Computed values

Task: estimate the PBEsol, at 300 K with vibrations result for DyMg<sub>4</sub>CuAg<sub>4</sub> (P4mm, #99).
Answer: PBEsol volume at 300 K including vibrational effects 18.56 Å^3/atom

Q: What does DFT-r2SCAN give for LaNi<sub>3</sub>H<sub>6</sub> (R-3m, #166)?
A: The highest zone-centre vibrational wavenumber excluding the longitudinal-optical (LO) shift is 1406 cm-1 and the min. optical phonon freq. is -92 cm-1.

Task: estimate the r²SCAN+rVV10 result for TlHgF<sub>2</sub> (C2/m, #12) (remark: without LO-TO splitting).
Answer: highest-frequency Γ mode without LO–TO splitting 349 cm-1

Q: What does DFT-HSE06 give for CuNbS<sub>2</sub> (P6<sub>3</sub>mc, #186)?
A: The magnetization M is 0.00 μB per atom.

Q: What does r²SCAN+rVV10 give for RbAgTe (I4<sub>1</sub>md, #109)?
A: The effective hole mass m<sub>h</sub>* along the direction of largest mass is 1.79 m_0, the separation ΔE between the top valence band and the next lower band at the hole band edge is 0.61 eV, the minimum interband spacing to the next-higher band over near-edge electron states is 1.89 eV and the closest approach in energy of the top valence band to the next lower band around the VBM is 0.46 eV.

Q: What does DFT-r2SCAN give for ScGaS<sub>3</sub> (Pmn2<sub>1</sub>, #31)?
A: The formation enthalpy is -1.50 eV per atom.

Q: What does DFT-r2SCAN give for Na<sub>2</sub>PtI<sub>6</sub> (Fm-3m, #225)?
A: The formation enthalpy is -0.66 eV per atom.

Q: What does optB86b-vdW give for NH<sub>4</sub>(Cl<sub>2</sub>)(HCl)Cl (Cm, #8)?
A: The theoretical smallest direct gap is 2.69 eV.

Task: estimate the DFT-PBE result for YPd<sub>2</sub>Bi (Fm-3m, #225).
Answer: formation enthalpy -0.74 eV per atom

Task: estimate the r²SCAN+rVV10 result for TiNb<sub>2</sub>MoHg (I4mm, #107).
Answer: V/N 17.5 Å^3/atom

Q: What does DFT-r2SCAN give for SmZn<sub>2</sub>Ge<sub>2</sub> (I4/mmm, #139)?
A: The formation enthalpy is -0.44 eV per atom.

Q: What does r²SCAN+rVV10 give for K<sub>3</sub>NaAu<sub>2</sub>P<sub>2</sub> (P2<sub>1</sub>/m, #11)?
A: The V/N is 25.7 Å^3/atom.

Q: What does vdW-DF-cx give for Cs<sub>2</sub>Ag<sub>3</sub>Cl (P-3m1, #164)?
A: The magnetization M is 0.00 μB per atom.

Task: estimate the DFT-r2SCAN result for LiH<sub>2</sub>PO<sub>4</sub> (Pna2<sub>1</sub>, #33).
Answer: V/N 10.2 Å^3/atom
Experimentally, it has a volume of 10.29 Å³/atom (diffraction).

Q: What does DFT-r2SCAN give for zinc-blende ZnO?
A: The magnetization M is 0.00 μB per atom.
Experimentally, ZnO (P63mc) has a saturation moment per atom of 0.0045 μB (298 K, defect-induced magnetism, 480 nm thick film, maximum versus thickness; bulk is diamagnetic, SQUID magnetometry).

Task: estimate the DFT-PBEsol result for ZrGa<sub>3</sub> (I4/mmm, #139).
Answer: phonon-limited resistivity along the most conductive direction at 300 K 12.85 μΩ cm, resistivity anisotropy ρ<sub>max</sub>/ρ<sub>min</sub> 1.07, resistivity due to phonon scattering at 77 K, calculated with Ziman's formula 2.09 μΩ cm, phonon-limited (1/ρ)(dρ/dT) at T = 300 K 0.36 % per K, Drude relaxation time at 300 K 14.5 fs and PBEsol plasma energy 5.08 eV

Task: estimate the DFT-r2SCAN result for HfTaRe<sub>2</sub> (Fm-3m, #225).
Answer: electrical resistivity of a square nanowire 8 nm wide at 300 K (r2SCAN) 17.2 μΩ cm

Task: estimate the DFT-PBEsol result for Ti<sub>2</sub>TaB<sub>4</sub> (Pmm2, #25).
Answer: square-wire resistivity ρ (w = 8 nm, T = 300 K) 25.8 μΩ cm

Task: estimate the a learned potential, in random cells that it relaxed and DFT didn't result for Mo<sub>2</sub>Al<sub>3</sub>B<sub>10</sub> (P6/mmm, #191) (pair: Al Mo).
Answer: MLIP ordering energy (MLIP-relaxed cells, no DFT relaxation) -16 meV atom⁻¹

Task: estimate the r²SCAN+rVV10 result for MgThTe<sub>3</sub> (Cmcm, #63).
Answer: magnetization M 0.00 μB per atom

Q: What does DFT-HSE06 give for Sr<sub>2</sub>TiSnO<sub>6</sub> (P2<sub>1</sub>/c, #14)?
A: The theoretical smallest direct gap is 4.76 eV.

Task: estimate the DFT-r2SCAN result for beta-TeO<sub>2</sub>.
Answer: ρ<sub>calc</sub> 5.55 g/cm3, energy above the lowest-energy combination of other phases -63 meV atom⁻¹ and cohesive energy of the solid 3.71 eV per atom
Experiment gives it a density of 5.9 g/cm³ (tellurite). Experiment gives TeO2 (P41212) a cohesive energy of 3.57 eV per atom (heats of formation).

Q: What does DFT-r2SCAN give for LiAl<sub>3</sub> (I4/mmm, #139)?
A: The ρ<sub>calc</sub> is 2.28 g/cm3, the energy above the lowest-energy combination of other phases is 23 meV atom⁻¹, the cohesive energy of the solid is 3.16 eV per atom and the DOS(E<sub>F</sub>) is 0.33 per eV per atom.

Q: What does r²SCAN, of the electrons alone, at long wavelengths give for V<sub>2</sub>O<sub>5</sub> (C2, #5)?
A: The optical refractive index is 2.377 and the birefringence δ is 0.451.
When V2O5 (Pmmn) is measured, the refractive index is 2.42.

Task: estimate the r²SCAN+rVV10 result for Cs<sub>2</sub>CaBr<sub>4</sub> (I4/mmm, #139).
Answer: magnetization M 0.00 μB per atom

Q: What does DFT-HSE06 give for Sb<sub>2</sub>O<sub>3</sub> (C2/m, #12)?
A: The theoretical bandgap is 3.78 eV.
In the lab, Sb2O3 (phase not stated) shows a band gap of 4.2 eV.

Task: estimate the DD-r²SCANH with spin-orbit coupling result for Sr<sub>2</sub>GaN<sub>2</sub>I (R-3m, #166).
Answer: theoretical bandgap 3.65 eV

Task: estimate the r²SCAN+rVV10, averaged at 300 K result for AgInTe2 (I-42d).
Answer: direction-averaged hole mass 0.47 m_0

Task: estimate the DFT-HSE06 result for Na<sub>2</sub>MoO<sub>4</sub> (Fd-3m, #227).
Answer: theoretical smallest direct gap 6.00 eV
When it is measured, the optical gap is 4.57 eV (absorption edge from [F(R)hv]^2 plot, UV-Vis diffuse reflectance).

Q: What does r²SCAN+rVV10 give for LiPbP (P63/mmc)?
A: The formation enthalpy is -0.28 eV per atom.

Task: estimate the r²SCAN+rVV10 result for AsTeI (C2/m, #12).
Answer: magnetization M 0.00 μB per atom

Q: What does linear response in PBEsol give for BiPdTe (P3m1, #156)?
A: The electron-phonon coupling constant is 0.75.